Computed values

Crystal & Space group & System & experiment & Functional & Remark & Result \\
\hline
Ag$_{3}$NO$_{3}$Se & R3c, No. 161 & Au$_\text{Ag}$, 1/12 substitution & - & r²SCAN & - & a-axis length 8.431 angstrom; lattice parameter c 11.69 angstrom; mean dopant-site bond length (CN = 2) 2.048 angstrom; ΔV/V (per-atom volumes) 0.810 % \\
Cu17In2 & R-3m & - & - & r²SCAN & - & a-axis length 8.289 angstrom; lattice parameter c 12.40 angstrom \\
calcium titanate-type magnesium aluminum oxide & - & Zr$_\text{Mg}$, 1/6 substitution & - & r²SCAN & - & a-axis length 2.803 angstrom; lattice parameter b 9.274 angstrom; lattice parameter c 9.407 angstrom; mean dopant-site bond length (CN = 6) 2.260 angstrom; ΔV/V (per-atom volumes) 2.503 % \\
GdNiAl & P$\bar{6}$2m, No. 189 & - & a = 7.013, c = 3.914 Å (polycrystal, powder X-ray diffraction) & GGA-PBEsol & - & a-axis length 6.828 angstrom; lattice parameter c 3.958 angstrom \\
Zr$_{7}$C$_{3}$N$_{4}$ & C2/m, No. 12 & - & - & r²SCAN & - & a-axis length 5.688 angstrom; lattice parameter b 3.285 angstrom; lattice parameter c 18.84 angstrom \\
cubic scandium(III) oxide & - & - & a = 9.846 Å & r²SCAN & - & a-axis length 9.836 angstrom \\
TiTa$_{4}$Mo$_{5}$ & P4/mmm, No. 123 & vanadium-on-Ti substitution, 1/4 substitution & - & r²SCAN & - & a-axis length 3.206 angstrom; lattice parameter c 15.95 angstrom; mean dopant-site bond length (CN = 8) 2.718 angstrom; ΔV/V (per-atom volumes) -0.411 % \\
K$_{2}$TiRuO$_{6}$ & Fm$\bar{3}$m, No. 225 & - & - & r²SCAN & - & a-axis length 7.753 angstrom \\
CsI$_{2}$F & P4/mmm, No. 123 & - & - & HSE06 & - & a-axis length 4.482 angstrom; lattice parameter c 7.939 angstrom; crystal density 4.225 g cm⁻³; average nearest-neighbour interatomic distance 2.750 angstrom; average distance between I and its 2 nearest neighbours 2.664 angstrom \\
α-Cu3V2O8 & P-1 & Bi substituting for V, 1 in 4 & - & r²SCAN & doubtful & a-axis length 5.201 angstrom; lattice parameter b 5.528 angstrom; lattice parameter c 6.486 angstrom; mean dopant-site bond length (CN = 4) 2.034 angstrom; ΔV/V (per-atom volumes) 3.532 % \\
InAl3As4 & Pmm2 & Ga substituting for In, 1 in 4 & - & r²SCAN & - & a-axis length 4.068 angstrom; lattice parameter b 8.138 angstrom; lattice parameter c 5.753 angstrom; mean dopant-site bond length (CN = 4) 2.468 angstrom; ΔV/V (per-atom volumes) -1.337 % \\
Cs$_{3}$RbS$_{2}$ & P$\bar{4}$m2, No. 115 & O$_\text{S}$, 1/16 substitution & - & HSE06 & - & a-axis length 5.682 angstrom; lattice parameter c 8.037 angstrom; mean dopant-site bond length (CN = 8) 3.312 angstrom; ΔV/V (per-atom volumes) -1.577 % \\
Mg$_{2}$TiSiN$_{4}$ & Pmn2$_{1}$, No. 31 & - & - & HSE06 & - & a-axis length 6.364 angstrom; lattice parameter b 5.683 angstrom; lattice parameter c 5.044 angstrom; crystal density 3.288 g cm⁻³; average nearest-neighbour interatomic distance 1.840 angstrom; average distance between Si and its 4 nearest neighbours 1.758 angstrom \\
Rh$_{5}$Sn$_{3}$ & Cmmm, No. 65 & Ga$_\text{Sn}$ (8-fold site), 1/12 substitution & - & r²SCAN & - & a-axis length 7.306 angstrom; lattice parameter b 8.387 angstrom; lattice parameter c 4.117 angstrom; mean dopant-site bond length (CN = 8) 2.643 angstrom; ΔV/V (per-atom volumes) -1.260 % \\
NiZnAs & F$\bar{4}$3m, No. 216 & Al$_\text{Zn}$, 1/8 substitution & - & r²SCAN & - & a-axis length 5.615 angstrom; mean dopant-site bond length (CN = 4) 2.395 angstrom; ΔV/V (per-atom volumes) 0.100 % \\
BaPtTe & P63/mmc & Pd substituting for Pt, 1 in 8 & - & r²SCAN & - & a-axis length 4.671 angstrom; lattice parameter c 9.269 angstrom; mean dopant-site bond length (CN = 3) 2.701 angstrom; ΔV/V (per-atom volumes) -0.089 % \\
La$_{6}$GaSn$_{2}$ & - & slab cut parallel to the (10$\bar{1}$0) plane, slab thickness of about 7 Å, surface indexed in the ordered cell & - & GGA-PBEsol & - & a-axis length 4.796 angstrom; lattice parameter b 8.148 angstrom; average nearest-neighbour interatomic distance 3.100 angstrom; thickness between the outermost atoms 5.327 angstrom \\
Ag$_{2}$H$_{2}$OFI & P2$_{1}$, No. 4 & - & - & GGA-PBEsol & - & a-axis length 4.662 angstrom; lattice parameter b 7.618 angstrom; lattice parameter c 6.178 angstrom \\
YAsTe & Pnma, No. 62 & - & - & r²SCAN & - & a-axis length 18.43 angstrom; lattice parameter b 4.054 angstrom; lattice parameter c 4.125 angstrom \\
PtSSe & - & As$_\text{Se}$ (site 2 of 3) in a sheet, 1/9 substitution & - & r²SCAN & - & a-axis length 3.613 angstrom; lattice parameter b 18.86 angstrom; thickness between the outermost atoms 2.909 angstrom; mean dopant-site bond length (CN = 3) 2.447 angstrom; per-atom area change ΔA/A$_{0}$ 0.361 % \\
tetragonal VIr & - & Zn$_\text{Ir}$, 1/16 substitution & - & r²SCAN & - & a-axis length 2.732 angstrom; lattice parameter c 3.655 angstrom; mean dopant-site bond length (CN = 12) 2.722 angstrom; ΔV/V (per-atom volumes) 0.002 % \\
Cd$_{2}$HgZn$_{2}$Se$_{5}$ & R3m, No. 160 & - & - & r²SCAN & - & a-axis length 4.196 angstrom; lattice parameter c 52.03 angstrom \\
SrCaPtAl & R3m, No. 160 & Au$_\text{Pt}$, Au doping level: 25% & - & r²SCAN & - & a-axis length 4.353 angstrom; lattice parameter c 23.50 angstrom; mean dopant-site bond length (CN = 3) 2.585 angstrom; ΔV/V (per-atom volumes) 1.386 % \\
W$_{3}$S$_{4}$Te$_{2}$ & Cm, No. 8 & vanadium-on-W substitution (next to 5 S and 1 Te), 1/9 substitution & - & r²SCAN+D3(BJ) & - & a-axis length 13.09 angstrom; lattice parameter b 3.301 angstrom; lattice parameter c 10.05 angstrom; mean dopant-site bond length (CN = 6) 2.419 angstrom; ΔV/V (per-atom volumes) -1.012 % \\
Ru$_{2}$Si & Pnma, No. 62 & Fe$_\text{Si}$, 1/8 substitution & - & r²SCAN & - & a-axis length 5.231 angstrom; lattice parameter b 3.990 angstrom; lattice parameter c 7.439 angstrom; mean dopant-site bond length (CN = 10) 2.531 angstrom; ΔV/V (per-atom volumes) -0.359 % \\
CsCl-type iron monosilicide & - & Co$_\text{Fe}$, 1/16 substitution & - & r²SCAN & - & a-axis length 2.729 angstrom; mean dopant-site bond length (CN = 8) 2.362 angstrom; ΔV/V (per-atom volumes) 0.207 % \\
eta-carbide Nb$_{3}$Cr$_{3}$C & - & vanadium-on-Cr substitution (6-fold site), 1/12 substitution & - & r²SCAN & - & a-axis length 11.52 angstrom; mean dopant-site bond length (CN = 6) 2.492 angstrom; ΔV/V (per-atom volumes) 0.435 % \\
CN & Pnnm, No. 58 & - & a = 3.935 Å (single crystal, synchrotron single-crystal XRD, on the paper's own axes) & r²SCAN & - & a-axis length 3.933 angstrom; lattice parameter b 5.293 angstrom; lattice parameter c 2.363 angstrom; crystal density 3.513 g cm⁻³; average nearest-neighbour interatomic distance 1.426 angstrom; closest atom–atom distance 1.426 angstrom \\
ruthenium metal & - & Ir$_\text{Ru}$, 1/36 substitution & - & r²SCAN & - & a-axis length 2.704 angstrom; lattice parameter c 4.265 angstrom; mean dopant-site bond length (CN = 12) 2.682 angstrom; ΔV/V (per-atom volumes) 0.139 % \\
Y$_{2}$VO$_{5}$ & C2/c, No. 15 & W$_\text{Y}$ (6-fold site), 1/8 substitution & - & r²SCAN & - & a-axis length 15.05 angstrom; lattice parameter b 6.731 angstrom; lattice parameter c 10.14 angstrom; mean dopant-site bond length (CN = 6) 2.021 angstrom; ΔV/V (per-atom volumes) -2.874 % \\
iridium dioxide & Pa$\bar{3}$, No. 205 & Ge$_\text{O}$, 1/32 substitution & - & r²SCAN & - & a-axis length 4.926 angstrom; mean dopant-site bond length (CN = 3) 2.141 angstrom; ΔV/V (per-atom volumes) 2.760 % \\
calcium fluoride & Fm$\bar{3}$m, No. 225 & - & a = 5.46 Å (fluorite, 298 K), density = 3.18 g/cm³ (natural) & HSE06 & - & a-axis length 5.478 angstrom; crystal density 3.155 g cm⁻³; average nearest-neighbour interatomic distance 2.372 angstrom; average distance between F and its 4 nearest neighbours 2.372 angstrom \\